{"formula": "WS2", "case": "sheet, +2% biaxial strain in its plane", "xc": "DFT (PBE)", "work function [eV]": 5.70}
{"formula": "Sc3YIn2B3N9", "sg": "No. 157", "xc": "SevenNet-0 (machine-learned potential)", "volume [Å³/atom]": 11.3}
{"formula": "TiZr2N3", "sg": "No. 164", "xc": "DFT (PBEsol)", "resistivity times mean free path, ρλ (along c) [10⁻¹⁶ Ω m²]": 7.228}
{"formula": "TaGe", "sg": "F-43m", "xc": "DFT (PBEsol)", "remark": "without LO-TO splitting", "highest zone-center phonon frequency [cm-1]": 244}
{"formula": "ordered Mg0.2Hg0.8Se0.4Te0.6", "sg": "No. 119", "xc": "DFT (PBEsol)", "volume [Å³/atom]": 31.7}
{"formula": "CoNiSn2", "sg": "Pmm2", "case": "+1.2% uniaxial strain along [100]", "xc": "rVV10", "net magnetic moment [μB/atom]": 0.09}
{"formula": "NaLaSn2O6", "sg": "No. 225", "case": "at a pressure of 2.5 GPa", "xc": "r2SCAN meta-GGA", "mean electron effective mass [m_e]": 0.25}
{"formula": "K3Fe2CoF9", "sg": "No. 123", "xc": "PBE+U", "volume [Å³/atom]": 14.5}
{"formula": "CuCdZnO3", "sg": "No. 44", "xc": "MACE-MPA-0 (machine-learned potential)", "remark": "doubtful: it relaxed to a cell whose proportions differ from the given one's by over 8%", "bulk modulus [GPa]": 90}
{"formula": "Cu6FeO4", "sg": "No. 137", "xc": "PBE+U", "net magnetic moment [μB/atom]": 0.36}
{"formula": "BeSeO4", "sg": "I-4", "xc": "MACE-MPA-0 (machine-learned potential)", "shear modulus (Hill average) [GPa]": 28.99, "Young's modulus (Hill average) [GPa]": 67.53, "elastic constant C11 [GPa]": 78.13, "elastic constant C12 [GPa]": -11.77, "elastic constant C13 [GPa]": 27.16, "elastic constant C33 [GPa]": 70.94}
{"formula": "ordered Si0.5Ge0.5", "sg": "No. 156", "measured": "Si0.5Ge0.5 (alloy, amorphous): optical gap = 1.43 eV (film, hydrogenated a-Si,Ge:H, about 50 at.% Ge, magnetron sputtered, Tauc plot)", "xc": "GFN1-xTB (tight binding)", "theoretical band gap [eV]": 0.25}
{"formula": "KNaFeF4", "sg": "No. 107", "case": "+2% uniaxial deformation along [001]", "xc": "r2SCAN meta-GGA", "net magnetic moment [μB/atom]": 0.00}
{"formula": "CoAl2B6", "sg": "No. 166", "xc": "DFT-LDA", "remark": "not the ground state", "net magnetic moment [μB/atom]": 0.16}
{"formula": "In3Ga2Al2P7", "sg": "No. 160", "case": "+2.4% equibiaxial strain in (10-10)", "xc": "PET-OMat-S (machine-learned potential)", "volume [Å³/atom]": 23.9}
{"formula": "CdSiMoO6", "sg": "No. 149", "xc": "LDA+U", "theoretical band gap [eV]": 2.05}
{"formula": "InSb", "sg": "R-3m", "case": "on the lattice of AlSb", "xc": "DFT-LDA", "density of states within about 0.2 eV of the Fermi level [states/eV per atom]": 0.490, "mean Fermi velocity [10⁵ m/s]": 14.01}
{"formula": "WZ gallium arsenide", "case": "+1.5% uniaxial deformation along [0001], cell otherwise fixed", "measured": "GaAs (P63mc): highest zone-centre phonon = 267 cm⁻¹ (nanostructure, Raman scattering at room temperature)", "xc": "DFT (PBEsol)", "remark": "without LO-TO splitting", "highest zone-center phonon frequency [cm-1]": 265}
{"formula": "CsNiI3", "sg": "No. 194", "xc": "DFT (PBEsol)", "hole mass (harmonic mean over directions) [m_e]": 2.181, "largest spin moment on one atom [μB]": 1.171}
{"formula": "WSi2 (tungsten disilicide)", "sg": "No. 70", "xc": "PET-OMat-S (machine-learned potential)", "energy relative to the P6422 structure [meV/atom]": 315.3}
{"formula": "Ta3Ge2Si4", "sg": "No. 5", "case": "+2% uniaxial deformation along [100], cell otherwise fixed", "xc": "DFT (PBEsol)", "density of states within about 0.2 eV of the Fermi level [states/eV per atom]": 0.372}
{"formula": "CuAl2 (copper dialuminide)", "sg": "No. 65", "xc": "DFT-LDA", "density of states within about 0.2 eV of the Fermi level [states/eV per atom]": 0.344}
{"formula": "Sn3CSi", "sg": "No. 160", "xc": "vdW-DF-cx", "density of states within about 0.2 eV of the Fermi level [states/eV per atom]": 0.230}
{"formula": "NbS2 (niobium disulfide)", "sg": "No. 164", "xc": "optB88-vdW", "volume [Å³/atom]": 19.7}